## Ir
B3LYP results
unit-cell parameter a: 3.885 angstrom
measured: a = 3.823 Å (fcc)

## Al
MS2 results
vL: 6.61 km/s
transverse sound velocity: 3.23 km/s
Debye temperature: 428 K
measured: longitudinal speed of sound 6420 m/s (298 K, rolled), transverse speed of sound 3.111 km/s (298 K, quasi-isotropic), Debye temperature 426 K (calorimetric, limit T to 0 K)

## orthorhombic Ba2GdInSe5 (Cmc2_1)
BLYP results
remark: in its own antiferromagnetic order
net spin moment: 0.0 Bohr magnetons per atom

## copper metaborate CuB2O4
r2SCAN+D4, with HSE06's ε∞ results
static relative permittivity: 6
measured: static permittivity 5.3 (tetragonal, ceramic, 293 K, terahertz time domain spectroscopy)

## monoclinic NaH3Se2O6 (P2_1/c)
r2SCAN0 results
calculated minimum direct band gap: 7.17 eV
measured: optical gap 4.95 eV (α, single crystal, 293 K, optical absorption edge)

## chalcopyrite ZnGeP2 (I-42d)
optB86b-vdW results
remark: without LO-TO splitting
highest phonon wavenumber at q = 0 (without LO–TO splitting): 381 cm⁻¹
measured: highest zone-centre phonon 399 cm⁻¹ (optical phonon spectroscopy)

## D022 VPt3 (I4/mmm)
LDA results
average volume per atom: 14 Å^3/atom
measured: volume 14.36 Å³/atom (diffraction)

## rhombohedral Bi2MnTe4 (R-3m)
PBE+U results
elastic stiffness constant C33: 9.6 GPa
elastic stiffness constant C44: 6.3 GPa
elastic stiffness constant C66: 19.0 GPa

## rock-salt LaN (Fm-3m)
RPBE results
average volume per atom: 19 Å^3/atom
measured: volume 18.62 Å³/atom (diffraction)

## cubic Cu3N
rVV10 results
remark: the highest polar mode's
Γ-point TO mode frequency: 611 cm⁻¹

## B1 LaS
PBE+D3 results
average volume per atom: 25 Å^3/atom
measured: volume 24.24 Å³/atom (diffraction)

## cubic NdIr2 (Fd-3m)
HSEsol results
ΔEf: -0.8 eV atom⁻¹
measured: formation enthalpy -203 kJ/mol (give or take 0.016, by direct synthesis calorimetry)